Simulation summary

With HSE06, we obtain for tetragonal Ti3Pt2Ga (No. 123) a bulk modulus B0 of 180 GPa.
With BEEF-vdW, we obtain for CrNi3S4 (P-43m) an electronic DOS in a window of about ±0.2 eV centered on the Fermi energy of 1.124 states/eV per atom.
With r²SCAN, we obtain for MgSc2Pt2 (Immm) an electron-phonon coupling strength λ of 0.518 and a mean free path le of conduction electrons at 300 K of 4.038 nm.
With r²SCAN, we obtain for hexagonal SrAg5 (No. 191) (remark: without LO-TO splitting) a highest-frequency Γ mode without LO–TO splitting of 183 cm⁻¹.
Calculations on tetragonal Y4Au3Li (No. 123) with AM05 yield a formation enthalpy of -0.61 eV atom⁻¹.
With PBEsol, we obtain for triclinic NaAg2BiBr3Cl3 (No. 1) a cell volume per atom of 27.5 Å³/atom.
With rVV10, we obtain for trigonal ZnIn2GeO6 (No. 164) a bulk modulus B0 of 85 GPa.
Calculations on rhombohedral Mo3W3Pt2 (No. 155) with r²SCAN (remark: without LO-TO splitting) yield a highest-frequency Γ mode without LO–TO splitting of 253 cm⁻¹.
Calculations on monoclinic Cu4SnPbSe6 (No. 8) with r²SCAN yield a volumetric mass density of 6.119 g/cm3, an avg. NN distance rNN of 2.439 angstrom, a cell parameter a of 7.001 angstrom, a lattice constant b of 12.29 angstrom, a lattice constant c of 6.995 angstrom and an angle between the a and c axes of the conventional cell of 108.0 degrees.
With HSE06, we obtain for monoclinic YBiO4 (No. 13) (remark: doubtful: this method may have relaxed the cell to another structure than the given one) a calculated bandgap energy of 2.52 eV.
With vdW-DF3-opt2, we obtain for tetragonal MgPb2Zn2Se5 (No. 119) (remark: doubtful) a mh* (harmonic average over directions) of 0.729 m_0.
Calculations on orthorhombic Hf2VSi2Ge (No. 65) (using the Ti2VSi2Ge cell parameters) with r²SCAN yield an avg. NN distance rNN of 2.531 angstrom and a ⟨d⟩ from the Hf site to its 12 NNs of 2.795 angstrom.
Measurements on unstrained KNbO3 (Amm2) find a volume of 12.94 Å³/atom (diffraction). Calculations on orthorhombic perovskite KNbO3 (biaxial ε∥ = +1.2%, (001) plane) with revTPSS yield a cell volume per atom of 13.4 Å³/atom.
With HSE06, we obtain for CaZn2Al2 (Fmmm) an electronic DOS in a window of about ±0.4 eV centered on the Fermi energy of 0.312 states/eV per atom.
With PET-MAD-S 1.6 (machine-learned potential), we obtain for CsF3 (R-3m) a cell volume per atom of 19.2 Å³/atom.
Calculations on tetragonal NiAgAl4 (No. 123) with LDA (remark: without LO-TO splitting) yield a highest-frequency Γ mode without LO–TO splitting of 328 cm⁻¹.
With PBEsol, we obtain for tetragonal Pd4S (No. 114) (uniaxial [100] strain of +3.6%) (remark: without LO-TO splitting) a highest-frequency Γ mode without LO–TO splitting of 319 cm⁻¹.
With rSCAN, we obtain for trigonal Cd4SSeTe2 (No. 156) a mh* (harmonic average over directions) of 0.251 m_0.
Calculations on monoclinic Ga2Al2P3Sb (No. 5) (at 3 GPa) with r²SCAN (remark: without LO-TO splitting) yield a highest-frequency Γ mode without LO–TO splitting of 457 cm⁻¹.
In experiments on InTe (Fm-3m), the volume is 29.22 Å³/atom (diffraction). Calculations on NaCl-type InTe with r²SCAN yield a cell volume per atom of 30.2 Å³/atom.
Calculations on trigonal CaMg5As4 (No. 164) (biaxial ε∥ = -3%, (10-10) plane) with r²SCAN yield a softest optical mode frequency at q = 0 (negative if unstable) of 68.93 cm⁻¹.
With PET-MAD-S 1.6+D3(BJ) (machine-learned potential), we obtain for tetragonal MgHgSi2P4 (No. 82) a formation enthalpy of -0.33 eV atom⁻¹.
Calculations on A15 Mo3Pt (Pm-3n) with PBEsol yield a bulk modulus B0 of 291 GPa.
With PBEsol, we obtain for ScZnInO4 (Imma) a formation enthalpy of -2.25 eV atom⁻¹.